{"formula": "PtTe5", "sg": "No. 10", "xc": "r²SCAN+D4", "magnetic moment [μB per atom]": 0.00}
{"formula": "H|Ge2|CH3 at +3% strain with 12×10¹² electrons per cm²", "xc": "Quantum ESPRESSO (PBE, charged gate)", "Stark shift of the gap [meV]": -30, "gate voltage [V]": 1.39, "capacitance-equivalent thickness [nm]": 2.03}
{"formula": "tetragonal bismuth(III) oxychloride", "experimental value": "volume = 18.52 Å³/atom (diffraction)", "xc": "DFT (r2SCAN)", "volume [Å³ per atom]": 19.2}
{"formula": "TbNiSi2", "sg": "No. 63", "xc": "DFT (r2SCAN)", "density [g/cm³]": 7.03, "energy above competing phases [meV/atom]": -31, "states at Fermi level [per eV per atom]": 0.35}